Simulation summary

| Formula | Symmetry | Case | Functional | Remark | Result | experiment |
|---|---|---|---|---|---|---|
| Ag<sub>2</sub>CdGeS<sub>3</sub>Te | Cm, No. 8 | - | r²SCAN | - | theoretical smallest valence-to-conduction band gap at the same k-point 0.586 eV | - |
| TaF<sub>3</sub>Br | C2/m, No. 12 | - | GW (G₀W₀@HSE06) | - | theoretical smallest valence-to-conduction band gap at the same k-point 4.822 eV | - |
| RbCoC<sub>4</sub>O<sub>4</sub> | I-4, No. 82 | using the CsCoC<sub>4</sub>O<sub>4</sub> cell parameters | PBEsol | - | theoretical smallest valence-to-conduction band gap at the same k-point 3.929 eV | - |
| InGaSSe | - | sheet, -0.75% biaxial strain in its plane | HSE06@PBE | - | theoretical smallest valence-to-conduction band gap at the same k-point 3.098 eV | - |
| La<sub>2</sub>PdAs<sub>2</sub> | P6<sub>3</sub>/mmc, No. 194 | +3% (0001) biaxial strain | HSE06 | doubtful: the gap is so narrow that the bands may be crossed or inverted | theoretical smallest valence-to-conduction band gap at the same k-point 0.835 eV | - |
| Cu2Ga2S3Te | C2 | - | DD-RSH-CAM | - | theoretical smallest valence-to-conduction band gap at the same k-point 2.015 eV | - |
| BaPb2Te3 | P-3m1 | +0.5% biaxial strain in the (0001) plane | LDA | - | theoretical smallest valence-to-conduction band gap at the same k-point 1.163 eV | - |
| rock-salt YN | - | +1.6% (110) biaxial strain | revM06 | - | theoretical smallest valence-to-conduction band gap at the same k-point 3.247 eV; strain energy per atom 8.740 meV atom⁻¹; mean biaxial stress (tension positive) 6.039 GPa | unstrained YN (Fm-3m): smallest direct gap = 1.45 eV (powder, optical absorption edge) |